Ba2N2I (space group C2/c, No. 15) was studied in PET-OMat-S (machine-learned potential), where its incompressibility equals 30 GPa.

SbGeSi6 (space group R3) was studied in PET-OMat-S (machine-learned potential), where its incompressibility equals 63 GPa.

PbMg6O8 (space group Fm-3m, No. 225) was studied in PBEsol, where its incompressibility equals 124 GPa.

WMoO5 (space group I4mm, No. 107) was studied in PBEsol, where its incompressibility equals 155 GPa.

CdPb2Se2Te (space group P3m1, No. 156) was studied in MACE-MPA-0 (machine-learned potential), where its incompressibility equals 42 GPa.

sodalite-type MgO was studied in r2SCAN, where its incompressibility equals 105 GPa. As measured, MgO (Fm-3m) has a bulk modulus of 164 GPa.

Within PBEsol, Ti3NbSi2Ge2 (space group Pmmm, No. 47) is found to have an incompressibility of 141 GPa.

Within PBEsol, ThCdNa2Te4 (space group P2/m, No. 10) is found to have an incompressibility of 30 GPa.

Within r2SCAN, Al2CuTi (space group P4/mmm, No. 123) is found to have an incompressibility of 127 GPa.

Within PBEsol, KCs2OI (space group P4/mmm, No. 123) is found to have an incompressibility of 18 GPa.

AuPdZr4 (space group Cmmm, No. 65) was studied in SevenNet-l3i5 (machine-learned potential), where its incompressibility equals 114 GPa.

BiCuSr (space group P-6m2, No. 187) was studied in PBEsol, where its incompressibility equals 47 GPa.

Al3CuTi2 (space group R-3m, No. 166) was studied in MACE-MPA-0 (machine-learned potential), where its incompressibility equals 124 GPa.

Within MACE-MPA-0 (machine-learned potential), WBa2O5 (space group C2/c, No. 15) is found to have an incompressibility of 77 GPa.

Al2SrTe2Se2 (space group Pnc2, No. 30) was studied in PBEsol, where its incompressibility equals 29 GPa.

Within PBEsol, LiYLa4S8 (space group I-4, No. 82) is found to have an incompressibility of 72 GPa.

TiW3 (space group Fm-3m) was studied in PET-OMAD-S (machine-learned potential), where its incompressibility equals 241 GPa.

HgBeGeSe4 (space group I-4, No. 82) was studied in HISS, where its incompressibility equals 47 GPa.

Cu5Mg (space group P6/mmm, No. 191) was studied in PBEsol, where its incompressibility equals 122 GPa.

Within SevenNet-l3i5 (machine-learned potential), InAgTi2Zr4 (space group Pm, No. 6) is found to have an incompressibility of 96 GPa.

Within MACE-MPA-0 (machine-learned potential), GaMg2 (space group P4/nmm, No. 129) is found to have an incompressibility of 37 GPa.

Au was studied in r2SCAN, where its incompressibility equals 155 GPa. When it is measured, the bulk modulus is 167 GPa (fcc, commercial purity).

TaZr3Si4Te4 (space group I4mm, No. 107) was studied in rVV10, where its incompressibility equals 53 GPa.

Within PET-OMat-S+D3(BJ) (machine-learned potential), ordered InP0.2As0.6Sb0.2 (space group R3m, No. 160) is found to have an incompressibility of 51 GPa.